ScBiS3 (R3c) (biaxially strained by -1% in the (0001) plane) was studied in r²SCAN, where its calculated smallest direct gap equals 1.883 eV. Within PBEsol+SOC, Ba2PbUO6 (Fm-3m) is found to have a calculated smallest direct gap of 0.949 eV. α-mercury(II) sulfide (shear strain of +4.5% between the [1-100] and [11-20] directions) was studied in QSGW, where its calculated smallest direct gap equals 3.071 eV. When unstrained HgS (P3121) is measured, the band gap is 2.1 eV (red form). LiNbCoAl (F-43m) was studied in HSE06, where its calculated smallest direct gap equals 1.587 eV and its median energy of the optical transitions equals 2.857 eV. silicon monoarsenide (R3m) (lattice parameters set to SiP values) was studied in r2SCAN+D3(BJ)+SOC, where its calculated smallest direct gap equals 2.472 eV. Measurements on unstrained SiAs (C2/m) find a band gap of 1.45 eV (powder, diffuse reflectance). NaLi3Au4Br8 (R-3m) (biaxially strained by -1.2% in the (0001) plane) was studied in HSE06, where its calculated smallest direct gap equals 4.000 eV, its energy relative to the unstrained cell equals 0.654 meV/atom and its mean in-plane stress, positive in tension equals -0.248 GPa. CSe2 (Pbcn) (at 2 GPa) was studied in LDA, where its calculated smallest direct gap equals 1.454 eV. Within r2SCAN0, double perovskite Ba2YSbO6 (Fm-3m) (shear strain of +2.25% between the [110] and [001] directions) is found to have a calculated smallest direct gap of 6.972 eV. In2Ga3P4As (Cm) (under 6 GPa) was studied in vdW-DF-cx, where its calculated smallest direct gap equals 1.361 eV. Within r2SCAN50, Bi2TeO6 (Cmce) (biaxially strained by -2% in the (100) plane) is found to have a calculated smallest direct gap of 5.862 eV. CsVCl6 (F-43m) was studied in GW (G0W0 from r2SCAN), where its calculated smallest direct gap equals 3.508 eV. Within PBEsol+D3, SeO2Cl2 (Fdd2) (under 8 GPa) is found to have a calculated smallest direct gap of 2.334 eV. Within r2SCANh, fergusonite yttrium orthoniobate (shear strain of +3.38% between the [100] and [010] directions) is found to have a calculated smallest direct gap of 5.235 eV. When unstrained YNbO4 (monoclinic fergusonite, C2/c) is measured, the band gap is 4.56 eV (powder, 300 K, diffuse reflectance). A sheet of SnS2 (-1.2% biaxial strain in its plane) was studied in GLLB-SC, where its calculated smallest direct gap equals 3.126 eV. C6H12N2PdS4 (P-1) was studied in LDA, where its calculated smallest direct gap equals 2.254 eV. Within HSE06, InGa4N2As3 (Imm2) is found to have a calculated smallest direct gap of 0.291 eV.